DFT results

## Li3MoO4 (P-1, No. 2)
r2SCAN, harmonic results
lowest optical phonon at Γ (negative if imaginary) by r2SCAN: 156 cm⁻¹
highest phonon at Γ without the LO shift by r2SCAN: 802 cm⁻¹
lowest phonon among the waves that double the cell (negative if imaginary) by r2SCAN: 74 cm⁻¹
most imaginary phonon (negative, or 0 if there is none) by r2SCAN: 0 cm⁻¹
top of the phonon spectrum by r2SCAN: 848 cm⁻¹
mean phonon frequency by r2SCAN: 391 cm⁻¹

## KNa3WO5 (C2/m)
r2SCAN, harmonic results
lowest optical phonon at Γ (negative if imaginary) by r2SCAN: 50 cm⁻¹
highest phonon at Γ without the LO shift by r2SCAN: 845 cm⁻¹
lowest phonon among the waves that double the cell (negative if imaginary) by r2SCAN: 26 cm⁻¹
most imaginary phonon (negative, or 0 if there is none) by r2SCAN: 0 cm⁻¹
top of the phonon spectrum by r2SCAN: 858 cm⁻¹
mean phonon frequency by r2SCAN: 313 cm⁻¹

## TeBr (C2/m, No. 12)
r2SCAN+rVV10, harmonic results
lowest optical phonon at Γ (negative if imaginary) by r2SCAN: 36 cm⁻¹
highest phonon at Γ without the LO shift by r2SCAN: 205 cm⁻¹
lowest phonon among the waves that double the cell (negative if imaginary) by r2SCAN: 14 cm⁻¹
most imaginary phonon (negative, or 0 if there is none) by r2SCAN: 0 cm⁻¹
top of the phonon spectrum by r2SCAN: 226 cm⁻¹
mean phonon frequency by r2SCAN: 97 cm⁻¹

## orthorhombic SrH2
r2SCAN+rVV10, harmonic results
lowest optical phonon at Γ (negative if imaginary) by r2SCAN: 80 cm⁻¹
highest phonon at Γ without the LO shift by r2SCAN: 1094 cm⁻¹
lowest phonon among the waves that double the cell (negative if imaginary) by r2SCAN: 56 cm⁻¹
most imaginary phonon (negative, or 0 if there is none) by r2SCAN: 0 cm⁻¹
top of the phonon spectrum by r2SCAN: 1135 cm⁻¹
mean phonon frequency by r2SCAN: 584 cm⁻¹

## Bi6NbO12 (R-3, No. 148)
r2SCAN+rVV10, harmonic results
lowest optical phonon at Γ (negative if imaginary) by r2SCAN: 68 cm⁻¹
highest phonon at Γ without the LO shift by r2SCAN: 745 cm⁻¹
lowest phonon among the waves that double the cell (negative if imaginary) by r2SCAN: -30 cm⁻¹
most imaginary phonon (negative, or 0 if there is none) by r2SCAN: -30 cm⁻¹
top of the phonon spectrum by r2SCAN: 745 cm⁻¹

## SnNbS2 (P63/mmc, No. 194)
r2SCAN, harmonic results
lowest optical phonon at Γ (negative if imaginary) by r2SCAN: 24 cm⁻¹
highest phonon at Γ without the LO shift by r2SCAN: 418 cm⁻¹
lowest phonon among the waves that double the cell (negative if imaginary) by r2SCAN: 14 cm⁻¹
most imaginary phonon (negative, or 0 if there is none) by r2SCAN: 0 cm⁻¹
top of the phonon spectrum by r2SCAN: 420 cm⁻¹
mean phonon frequency by r2SCAN: 217 cm⁻¹

## Sc7GeS5 (Cmcm, No. 63)
r2SCAN, harmonic results
lowest optical phonon at Γ (negative if imaginary) by r2SCAN: 46 cm⁻¹
highest phonon at Γ without the LO shift by r2SCAN: 383 cm⁻¹
lowest phonon among the waves that double the cell (negative if imaginary) by r2SCAN: 27 cm⁻¹
most imaginary phonon (negative, or 0 if there is none) by r2SCAN: 0 cm⁻¹
top of the phonon spectrum by r2SCAN: 383 cm⁻¹
mean phonon frequency by r2SCAN: 219 cm⁻¹

## BaPd2In (Pmmn)
r2SCAN, harmonic results
lowest optical phonon at Γ (negative if imaginary) by r2SCAN: 54 cm⁻¹
highest phonon at Γ without the LO shift by r2SCAN: 199 cm⁻¹
lowest phonon among the waves that double the cell (negative if imaginary) by r2SCAN: 23 cm⁻¹
most imaginary phonon (negative, or 0 if there is none) by r2SCAN: 0 cm⁻¹
top of the phonon spectrum by r2SCAN: 199 cm⁻¹
mean phonon frequency by r2SCAN: 103 cm⁻¹

## SrH(OH) (P4/nmm, No. 129)
r2SCAN, harmonic results
lowest optical phonon at Γ (negative if imaginary) by r2SCAN: 88 cm⁻¹
highest phonon at Γ without the LO shift by r2SCAN: 3636 cm⁻¹
lowest phonon among the waves that double the cell (negative if imaginary) by r2SCAN: 45 cm⁻¹
most imaginary phonon (negative, or 0 if there is none) by r2SCAN: 0 cm⁻¹
top of the phonon spectrum by r2SCAN: 3638 cm⁻¹
mean phonon frequency by r2SCAN: 717 cm⁻¹

## MgCN2 (R-3m, No. 166)
r2SCAN, harmonic results
lowest optical phonon at Γ (negative if imaginary) by r2SCAN: 260 cm⁻¹
highest phonon at Γ without the LO shift by r2SCAN: 2140 cm⁻¹
lowest phonon among the waves that double the cell (negative if imaginary) by r2SCAN: 38 cm⁻¹
most imaginary phonon (negative, or 0 if there is none) by r2SCAN: 0 cm⁻¹
top of the phonon spectrum by r2SCAN: 2286 cm⁻¹
mean phonon frequency by r2SCAN: 598 cm⁻¹

## HgAl2Sb2O7 (R32)
r2SCAN, harmonic results
lowest optical phonon at Γ (negative if imaginary) by r2SCAN: 35 cm⁻¹
highest phonon at Γ without the LO shift by r2SCAN: 955 cm⁻¹
lowest phonon among the waves that double the cell (negative if imaginary) by r2SCAN: -27 cm⁻¹
most imaginary phonon (negative, or 0 if there is none) by r2SCAN: -27 cm⁻¹
top of the phonon spectrum by r2SCAN: 985 cm⁻¹

## Nb4AlC2 (P63/mmc, No. 194)
r2SCAN, harmonic results
lowest optical phonon at Γ (negative if imaginary) by r2SCAN: 55 cm⁻¹
highest phonon at Γ without the LO shift by r2SCAN: 626 cm⁻¹
lowest phonon among the waves that double the cell (negative if imaginary) by r2SCAN: 30 cm⁻¹
most imaginary phonon (negative, or 0 if there is none) by r2SCAN: 0 cm⁻¹
top of the phonon spectrum by r2SCAN: 647 cm⁻¹
mean phonon frequency by r2SCAN: 329 cm⁻¹

## Y3InO6 (R-3, No. 148)
r2SCAN, harmonic results
lowest optical phonon at Γ (negative if imaginary) by r2SCAN: 98 cm⁻¹
highest phonon at Γ without the LO shift by r2SCAN: 614 cm⁻¹
lowest phonon among the waves that double the cell (negative if imaginary) by r2SCAN: 71 cm⁻¹
most imaginary phonon (negative, or 0 if there is none) by r2SCAN: 0 cm⁻¹
top of the phonon spectrum by r2SCAN: 635 cm⁻¹
mean phonon frequency by r2SCAN: 319 cm⁻¹

## MnCo3Ge2 (P-3m1, No. 164)
r2SCAN, harmonic results
lowest optical phonon at Γ (negative if imaginary) by r2SCAN: 154 cm⁻¹
highest phonon at Γ without the LO shift by r2SCAN: 286 cm⁻¹
lowest phonon among the waves that double the cell (negative if imaginary) by r2SCAN: 87 cm⁻¹
most imaginary phonon (negative, or 0 if there is none) by r2SCAN: 0 cm⁻¹
top of the phonon spectrum by r2SCAN: 309 cm⁻¹
mean phonon frequency by r2SCAN: 202 cm⁻¹

## Rb2In2As2O (C2/m, No. 12)
r2SCAN+rVV10, harmonic results
lowest optical phonon at Γ (negative if imaginary) by r2SCAN: 64 cm⁻¹
highest phonon at Γ without the LO shift by r2SCAN: 591 cm⁻¹
lowest phonon among the waves that double the cell (negative if imaginary) by r2SCAN: 28 cm⁻¹
most imaginary phonon (negative, or 0 if there is none) by r2SCAN: 0 cm⁻¹
top of the phonon spectrum by r2SCAN: 661 cm⁻¹
mean phonon frequency by r2SCAN: 143 cm⁻¹

## SrCa2Ti2O7 (I4/mmm)
r2SCAN, harmonic results
lowest optical phonon at Γ (negative if imaginary) by r2SCAN: 50 cm⁻¹
highest phonon at Γ without the LO shift by r2SCAN: 710 cm⁻¹
lowest phonon among the waves that double the cell (negative if imaginary) by r2SCAN: -130 cm⁻¹
most imaginary phonon (negative, or 0 if there is none) by r2SCAN: -130 cm⁻¹
top of the phonon spectrum by r2SCAN: 854 cm⁻¹

## ErCo3Ga2 (P6/mmm, No. 191)
r2SCAN, harmonic results
lowest optical phonon at Γ (negative if imaginary) by r2SCAN: 56 cm⁻¹
highest phonon at Γ without the LO shift by r2SCAN: 298 cm⁻¹
lowest phonon among the waves that double the cell (negative if imaginary) by r2SCAN: 46 cm⁻¹
most imaginary phonon (negative, or 0 if there is none) by r2SCAN: 0 cm⁻¹
top of the phonon spectrum by r2SCAN: 306 cm⁻¹
mean phonon frequency by r2SCAN: 166 cm⁻¹

## NbNiB2 (Pnma, No. 62)
r2SCAN, harmonic results
lowest optical phonon at Γ (negative if imaginary) by r2SCAN: 142 cm⁻¹
highest phonon at Γ without the LO shift by r2SCAN: 737 cm⁻¹
lowest phonon among the waves that double the cell (negative if imaginary) by r2SCAN: 87 cm⁻¹
most imaginary phonon (negative, or 0 if there is none) by r2SCAN: 0 cm⁻¹
top of the phonon spectrum by r2SCAN: 753 cm⁻¹
mean phonon frequency by r2SCAN: 404 cm⁻¹

## Mg2GeO4 (P-3m1, No. 164)
r2SCAN, harmonic results
lowest optical phonon at Γ (negative if imaginary) by r2SCAN: 130 cm⁻¹
highest phonon at Γ without the LO shift by r2SCAN: 802 cm⁻¹
lowest phonon among the waves that double the cell (negative if imaginary) by r2SCAN: 84 cm⁻¹
most imaginary phonon (negative, or 0 if there is none) by r2SCAN: 0 cm⁻¹
top of the phonon spectrum by r2SCAN: 881 cm⁻¹
mean phonon frequency by r2SCAN: 406 cm⁻¹
lab value: Mg2GeO4 (Fd-3m): highest zone-centre phonon 777 cm⁻¹ (powder, Raman)

## Pb4Ti2Sb2O13 (Imm2, No. 44)
r2SCAN+rVV10, harmonic results
lowest optical phonon at Γ (negative if imaginary) by r2SCAN: -103 cm⁻¹
highest phonon at Γ without the LO shift by r2SCAN: 785 cm⁻¹
lowest phonon among the waves that double the cell (negative if imaginary) by r2SCAN: -93 cm⁻¹
most imaginary phonon (negative, or 0 if there is none) by r2SCAN: -103 cm⁻¹
top of the phonon spectrum by r2SCAN: 802 cm⁻¹

## Nb2TcOs (Fm-3m, No. 225)
r2SCAN, harmonic results
lowest optical phonon at Γ (negative if imaginary) by r2SCAN: 155 cm⁻¹
highest phonon at Γ without the LO shift by r2SCAN: 198 cm⁻¹
lowest phonon among the waves that double the cell (negative if imaginary) by r2SCAN: 98 cm⁻¹
most imaginary phonon (negative, or 0 if there is none) by r2SCAN: 0 cm⁻¹
top of the phonon spectrum by r2SCAN: 249 cm⁻¹
mean phonon frequency by r2SCAN: 166 cm⁻¹

## MnTh2N3 (Immm)
r2SCAN, harmonic results
lowest optical phonon at Γ (negative if imaginary) by r2SCAN: 104 cm⁻¹
highest phonon at Γ without the LO shift by r2SCAN: 692 cm⁻¹
lowest phonon among the waves that double the cell (negative if imaginary) by r2SCAN: 68 cm⁻¹
most imaginary phonon (negative, or 0 if there is none) by r2SCAN: 0 cm⁻¹
top of the phonon spectrum by r2SCAN: 783 cm⁻¹
mean phonon frequency by r2SCAN: 292 cm⁻¹

## Ba2SrTeO6 (R-3)
r2SCAN, harmonic results
lowest optical phonon at Γ (negative if imaginary) by r2SCAN: 35 cm⁻¹
highest phonon at Γ without the LO shift by r2SCAN: 727 cm⁻¹
lowest phonon among the waves that double the cell (negative if imaginary) by r2SCAN: 52 cm⁻¹
most imaginary phonon (negative, or 0 if there is none) by r2SCAN: 0 cm⁻¹
top of the phonon spectrum by r2SCAN: 727 cm⁻¹
mean phonon frequency by r2SCAN: 296 cm⁻¹

## SrThIr4 (F-43m, No. 216)
r2SCAN, harmonic results
lowest optical phonon at Γ (negative if imaginary) by r2SCAN: 67 cm⁻¹
highest phonon at Γ without the LO shift by r2SCAN: 198 cm⁻¹
lowest phonon among the waves that double the cell (negative if imaginary) by r2SCAN: 57 cm⁻¹
most imaginary phonon (negative, or 0 if there is none) by r2SCAN: 0 cm⁻¹
top of the phonon spectrum by r2SCAN: 198 cm⁻¹
mean phonon frequency by r2SCAN: 113 cm⁻¹

## MgAl2S4 (I-4, No. 82)
r2SCAN, harmonic results
lowest optical phonon at Γ (negative if imaginary) by r2SCAN: 132 cm⁻¹
highest phonon at Γ without the LO shift by r2SCAN: 449 cm⁻¹
lowest phonon among the waves that double the cell (negative if imaginary) by r2SCAN: 67 cm⁻¹
most imaginary phonon (negative, or 0 if there is none) by r2SCAN: 0 cm⁻¹
top of the phonon spectrum by r2SCAN: 513 cm⁻¹
mean phonon frequency by r2SCAN: 277 cm⁻¹

## AgAlO2 (P63/mmc, No. 194)
r2SCAN, harmonic results
lowest optical phonon at Γ (negative if imaginary) by r2SCAN: 48 cm⁻¹
highest phonon at Γ without the LO shift by r2SCAN: 807 cm⁻¹
lowest phonon among the waves that double the cell (negative if imaginary) by r2SCAN: 24 cm⁻¹
most imaginary phonon (negative, or 0 if there is none) by r2SCAN: 0 cm⁻¹
top of the phonon spectrum by r2SCAN: 820 cm⁻¹
mean phonon frequency by r2SCAN: 391 cm⁻¹
lab value: AgAlO2 (3-layer polytype, R-3m): highest zone-centre phonon 711 cm⁻¹ (powder, Raman)

## Sc2Pt5Al (Pbam, No. 55)
r2SCAN, harmonic results
lowest optical phonon at Γ (negative if imaginary) by r2SCAN: 49 cm⁻¹
highest phonon at Γ without the LO shift by r2SCAN: 328 cm⁻¹
lowest phonon among the waves that double the cell (negative if imaginary) by r2SCAN: 22 cm⁻¹
most imaginary phonon (negative, or 0 if there is none) by r2SCAN: 0 cm⁻¹
top of the phonon spectrum by r2SCAN: 346 cm⁻¹
mean phonon frequency by r2SCAN: 157 cm⁻¹

## Hf3GeO8 (I-42m, No. 121)
r2SCAN, harmonic results
lowest optical phonon at Γ (negative if imaginary) by r2SCAN: 89 cm⁻¹
highest phonon at Γ without the LO shift by r2SCAN: 771 cm⁻¹
lowest phonon among the waves that double the cell (negative if imaginary) by r2SCAN: 27 cm⁻¹
most imaginary phonon (negative, or 0 if there is none) by r2SCAN: 0 cm⁻¹
top of the phonon spectrum by r2SCAN: 805 cm⁻¹
mean phonon frequency by r2SCAN: 387 cm⁻¹

## K2Na4Zn2O5 (P42/mnm, No. 136), element: K
r2SCAN+rVV10, harmonic results
lowest optical phonon at Γ (negative if imaginary) by r2SCAN: -32 cm⁻¹
highest phonon at Γ without the LO shift by r2SCAN: 720 cm⁻¹
lowest phonon among the waves that double the cell (negative if imaginary) by r2SCAN: -29 cm⁻¹
most imaginary phonon (negative, or 0 if there is none) by r2SCAN: -32 cm⁻¹
top of the phonon spectrum by r2SCAN: 729 cm⁻¹

## Rb4As2S5 (Cm, No. 8)
r2SCAN, harmonic results
lowest optical phonon at Γ (negative if imaginary) by r2SCAN: -19 cm⁻¹
highest phonon at Γ without the LO shift by r2SCAN: 398 cm⁻¹
lowest phonon among the waves that double the cell (negative if imaginary) by r2SCAN: -25 cm⁻¹
most imaginary phonon (negative, or 0 if there is none) by r2SCAN: -25 cm⁻¹
top of the phonon spectrum by r2SCAN: 402 cm⁻¹

## InAsO3 (R3m)
r2SCAN, harmonic results
lowest optical phonon at Γ (negative if imaginary) by r2SCAN: 145 cm⁻¹
highest phonon at Γ without the LO shift by r2SCAN: 759 cm⁻¹
lowest phonon among the waves that double the cell (negative if imaginary) by r2SCAN: 53 cm⁻¹
most imaginary phonon (negative, or 0 if there is none) by r2SCAN: 0 cm⁻¹
top of the phonon spectrum by r2SCAN: 786 cm⁻¹
mean phonon frequency by r2SCAN: 339 cm⁻¹

## SnVO4 (Cmmm, No. 65), element: V
harmonic phonons (r2SCAN, with PBEsol+U's Born charges) results
lowest optical phonon at Γ (negative if imaginary) by r2SCAN: 88 cm⁻¹
highest phonon at Γ without the LO shift by r2SCAN: 788 cm⁻¹
lowest phonon among the waves that double the cell (negative if imaginary) by r2SCAN: 73 cm⁻¹
most imaginary phonon (negative, or 0 if there is none) by r2SCAN: 0 cm⁻¹
top of the phonon spectrum by r2SCAN: 806 cm⁻¹
mean phonon frequency by r2SCAN: 390 cm⁻¹